compound, symmetry, case, theory, remark, result, experiment
ZnIrLa, P-6m2, +2.4% uniaxial strain along [1-100], r²SCAN+SOC, -, volume 22.0 Å³ per atom, -
VTa5, P4/mmm, +3% uniaxial strain along [110], r²SCAN, -, mean transverse strain -1.040 %, -
Cs2CdSnBr6, Fm-3m, -, PBEsol, -, bulk modulus 26 GPa, -
InGaOSe2, Cc, -, r²SCAN, doubtful: it relaxed to a cell whose proportions differ from the given one's by over 8%, hole mass (harmonic mean over directions) 1.158 m_e; shear modulus (Hill average) 9.10 GPa; Young's modulus (Hill average) 22.36 GPa; Poisson's ratio (Hill average) 0.229; longitudinal speed of sound in a polycrystal 2.318 km/s, -
Sc3GeTe2, P-3m1, on the lattice of Y3GeTe2, LDA, -, density of states within about 0.2 eV of the Fermi level 0.630 states/eV per atom, -
ScCsSeTe, R3m, -, PBEsol, -, volume 31.1 Å³ per atom, -
AlSc3O, Pm-3m, on the lattice of Sc3GaO, WC, -, density of states within about 0.2 eV of the Fermi level 0.606 states/eV per atom, -
NbZrO4F, P2221, -, HSE06+BSE, -, binding energy of the lowest direct exciton 0.876 eV; energy of the lowest bright exciton 4.011 eV; refractive index at 589 nm with excitons 2.176, -
Ca3YAl8, P3m1, -, HSE06, doubtful: it includes the strain energy of another functional's geometry, formation energy -0.37 eV per atom, -
Cu2Sr2SSeF2, P4mm, -, PBEsol, -, lowest optical phonon at the zone centre (negative if imaginary) 64.54 cm⁻¹; mean electronic relative permittivity 5.832; long-wavelength refractive index (mean over directions) 2.415, -
ordered Cs0.5Rb0.5K0.75Na0.25S, Fmm2, -, PBEsol, -, volume 32.6 Å³ per atom, -
Pd5ZnP, P4/mmm, -, vdW-DF3-opt1, -, volume 14.6 Å³ per atom, -
RuNbN2, Pmc21, -, SevenNet-0 (machine-learned potential), -, lowest optical phonon at the zone centre (negative if imaginary) 62.00 cm⁻¹, -
BeAgVO4, I-4, -, MN15-L, doubtful, hole mass (harmonic mean over directions) 2.845 m_e, -
NaLiTiF6, P312, -, r²SCAN+D3(BJ)-ATM, -, formation energy -3.48 eV per atom, -
VSb2, I4/mcm, -1% biaxial strain in the (110) plane, r²SCAN+D3(BJ), -, volume 19.3 Å³ per atom, "unstrained VSb2 (I4/mcm): volume 20.18 Å³/atom (293 K, diffraction)"
Cd2GeSiN4, I-4, -, AFQMC, -, cohesive energy 4.220 eV/atom, -
Pb3ZnS3Te, R3m, -, BLYP, doubtful: it relaxed to a cell whose proportions differ from the given one's by over 8%, bulk modulus 17 GPa, -
Cu3Au-type Ni3Mn, -, -, HISS, "doubtful: the run may have ended in a false, metastable or unconverged electronic or spin state; without LO-TO splitting", highest zone-center phonon frequency 296 cm⁻¹, -
AlAgSe2, P3m1, +0.5% uniaxial strain along [1-100], MACE-MPA-0 (machine-learned potential), -, "energy relative to the unstrained cell 0.075 meV/atom; uniaxial stress, positive in tension 0.227 GPa", -
Zr3Ti6C2N, C2/m, -, HSE06, -, volume 15.5 Å³ per atom, -
Ta4CoSi, I422, -0.8% uniaxial strain along [110], r²SCAN, -, mean transverse strain 0.227 %, -
Ga2AuTi, P4/mmm, -, PBEsol, -, lowest optical phonon at the zone centre (negative if imaginary) 87.59 cm⁻¹, -
BeMgGe2As4, I-4, -, SOGGA11, -, volume 22.1 Å³ per atom, -
WTiK2N4, I-4, -, r²SCAN-L, -, hole mass (harmonic mean over directions) 0.954 m_e, -
Mg5Cd2Se7, R3m, -, r²SCAN, -, elastic constant C13 33.48 GPa; elastic constant C33 82.93 GPa; elastic constant C44 14.62 GPa; Poisson's ratio (Hill average) 0.348; longitudinal speed of sound in a polycrystal 4.285 km/s; transverse speed of sound in a polycrystal 2.067 km/s, -
GaY3C, Pm-3m, -, HSE03, -, calculated band gap 0.00 eV, -
CoAu2Ba2O2Se2, I4/mmm, -, mBEEF, -, calculated band gap 0.00 eV, -
C2Cl4S2, P21/c, at 6 GPa, rVV10, -, calculated smallest direct gap 2.521 eV, -
V6CN5, P-3m1, -, r²SCAN, -, formation energy -1.06 eV per atom, -
AlLa2Y, P4mm, -, MACE-MPA-0 (machine-learned potential), -, lowest optical phonon at the zone centre (negative if imaginary) 56.04 cm⁻¹, -
ScHfTaO6, P42nm, -, MACE-MPA-0+D3(BJ) (machine-learned potential), -, volume 12.2 Å³ per atom, -